Calculated properties

Calculations on EuIn2P2 (space group P63/mmc) with r²SCAN+rVV10 yield an average volume per atom of 25 Å³ per atom. When it is measured, the volume is 25.40 Å³/atom (90 K, diffraction).